Computed values

Calculations on ordered Mo0.5W0.5S2 [No. 12] with GFN1-xTB (tight binding) yield a hole mass (harmonic mean over directions) of 1.058 m_e. Calculations on TiVO4 [No. 7] with DFT-PBE yield a volume of 10.4 Å³/atom. With rev-vdW-DF2, we obtain for SnReS2Se2 [No. 156] (under biaxial strain of +1% in the (0001) plane) a density of states within about 0.2 eV of the Fermi level of 0.483 states/eV per atom, an energy relative to the unstrained cell of 2.103 meV/atom and a mean in-plane stress, positive in tension of 1.680 GPa. With DFT (r2SCAN), we obtain for a free-standing 2D crystal of HfBiCl (in-plane εxx = εyy = +1%) (remark: doubtful) a work function of 3.87 eV. Calculations on GaAl2P2As [P3m1] with DFT-PBE yield an energy of formation of -0.54 eV/atom. With DFT-PBE, we obtain for CsCl [No. 221] a volume of 37.0 Å³/atom. As measured, it has a volume of 34.84 Å³/atom (diffraction). Calculations on SnPbO3 [No. 38] (under biaxial strain of -1.2% in the (001) plane) with CHGNet 0.3.0 (machine-learned potential) yield an energy relative to the unstrained cell of 2.453 meV/atom and a mean in-plane stress, positive in tension of -2.265 GPa. Calculations on Ba3Ti2ZrO9 [No. 65] with DFT (r2SCAN) yield a lattice constant a of 5.741 Å, a lattice constant b of 17.22 Å, a lattice constant c of 4.089 Å, a density of 6.105 g/cm³, a mean distance to the nearest neighbour of 2.159 Å and a shortest distance from Ti to its first shell of neighbours of 1.962 Å. Calculations on SnSi2Ge3 [No. 156] with DFT-PBEsol yield a calculated band gap of 0.00 eV. Calculations on γ-TaNO (+0.75% [001]/[010] shear strain) with DFT-PBE yield an energy relative to the unstrained cell of 0.149 meV/atom and a shear stress of 0.450 GPa. Calculations on ordered W0.5Mo0.5Se2 [No. 187] (under biaxial strain of +0.75% in the (0001) plane) with B3PW91 yield a calculated band gap of 1.70 eV. In the lab, W0.5Mo0.5Se2 (monolayer, P63/mmc) shows an optical gap of 1.57 eV (monolayer, 300 K, photoluminescence). With PET-OMat-S (machine-learned potential), we obtain for Ni2GeO4 [Fd-3m] (-1.6% biaxial strain in the (001) plane) a volume of 10.1 Å³/atom. Calculations on AgAlO2 [No. 194] (under biaxial strain of +1% in the (0001) plane) with DFT-PBEsol yield a volume of 11.1 Å³/atom. When unstrained AgAlO2 (P63/mmc) is measured, the volume is 11.09 Å³/atom (diffraction). Calculations on SnO [Pmn21] (+0.5% uniaxial strain along [001]) with PBE+D3(BJ) yield a volume of 18.6 Å³/atom. As measured, unstrained SnO (P4/nmm) has a volume of 18.13 Å³/atom (296 K, diffraction). With DFT-PBE, we obtain for Ni3Cu3Sn2 [No. 38] (under biaxial strain of -1.2% in the (100) plane) a lattice constant a of 4.355 Å, a lattice constant b of 5.384 Å, a lattice constant c of 9.247 Å, a density of 9.255 g/cm³, a mean distance to the nearest neighbour of 2.568 Å and a shortest distance from Ni to its first shell of neighbours of 2.555 Å. With PET-MAD-S 1.6 (machine-learned potential), we obtain for SnGeSi6 [Cm] (+1.6% biaxial strain in the (010) plane, other dimensions held) an energy relative to the unstrained cell of 6.361 meV/atom and a mean in-plane stress, positive in tension of 2.816 GPa. With MACE-MPA-0 (machine-learned potential), we obtain for Co2PdNi [No. 65] a bulk modulus of 195 GPa. With DFT (r2SCAN), we obtain for SnC [No. 186] a volume of 16.1 Å³/atom. Calculations on Se [No. 152] (uniaxially strained by +1% along [0001]) with PBE+D3(BJ) yield a hole mass (harmonic mean over directions) of 0.232 m_e. Experiment gives unstrained Se (trigonal, P3121) a hole mass of 1.4 m_e (density-of-states). With rev-vdW-DF2, we obtain for TiMoN2 [P-3m1] (on the lattice of ZrMoN2) a mean Fermi velocity of 3.208 10⁵ m/s. Calculations on ZnO with GW (G0W0 from PBE) yield a calculated smallest direct gap of 1.783 eV. As measured, ZnO (P63mc) has a band gap of 3.3 eV (adamantine, 300 K). Calculations on Na2YAuCl6 [No. 225] (at p = 2 GPa) with PET-OMat-S (machine-learned potential) yield a volume of 28.4 Å³/atom. With DFT (r2SCAN), we obtain for ordered AlP0.25As0.75 [No. 115] a bulk modulus of 80 GPa. With DFT-PBEsol, we obtain for CoZn [No. 187] (under biaxial strain of +2.25% in the (0001) plane, other dimensions fixed) (remark: without LO-TO splitting) a top optical phonon of 271 cm-1.